Simulation summary

r2SCAN gives intermetallic Ta2NbWRu2 (space group Cmmm, #65) (uniaxial strain ∥ [001]: +1.5%) a longest center-to-vertex distance in the Ru coordination polyhedron of 3.235 Å and a mean transverse normal strain of -0.499 %.
PET-OMAD-S (machine-learned potential) gives BeZnTeS (space group Cm, #8) a formation enthalpy of -0.60 eV atom⁻¹.
r2SCAN+D3(BJ) gives TeO3 (space group Pnnm, #58) a theoretical density of 6.236 g/cm^3, a mean nearest-neighbour (NN) spacing of 1.911 Å, a lattice parameter a of 4.621 Å, a cell parameter along the b axis of 4.702 Å and a ⟨dNN⟩ (Te site, 2-fold coordination) of 1.900 Å. In experiments on TeO3 (R-3c), the density is 5.07 g/cm³.
LDA gives InAl4P4Sb (space group R3m, #160) (uniaxial strain ∥ [11-20]: -1.5%) an E_strain of 1.781 meV atom⁻¹ and a longitudinal stress in uniaxial tension (+) or compression (−) of -1.703 GPa.
optB88-vdW predicts that zirconium titanium tantalum silicide (Zr3TiTa4Si4) (space group I4mm, #107) has a DOS within ~0.4 eV of EF of 0.477 states/eV per atom.
PBEsol gives SbSAt (space group P2_1/m, #11) a calculated Eg (direct) of 1.050 eV.
PBEsol predicts that titanium niobium carbide (Ti3NbC2) (space group R-3m, #166) has a formation enthalpy of -0.66 eV atom⁻¹.
PBEsol gives YAgSeS (space group P3m1, #156) ((0001) in-plane biaxial strain of +0.5%) an average volume per atom of 23.8 Å^3/atom.
PET-OMat-S (machine-learned potential) predicts that La2O2Se (space group P-3m1) (at 1 GPa) has an average volume per atom of 20.7 Å^3/atom. As measured, La2O2Se (P-3m1) at ambient pressure has a volume of 20.44 Å³/atom (diffraction).
PET-MAD-S 1.6 (machine-learned potential) gives lanthanum scandium nitride (LaSc5N6) (space group P-3m1, #164) an average volume per atom of 12.3 Å^3/atom.
r2SCAN gives Ag2In2SeS3 (space group C2) (+0.5% biaxial strain in the (001) plane) a minimum optical phonon frequency ω_min at the Γ point (imaginary modes negative) of 27.56 cm-1.
PBEsol gives niobium rhodium antimonide (NbRhSb) (space group F-43m, #216) (remark: without LO-TO splitting) a highest optical phonon frequency at Γ of 215 cm-1.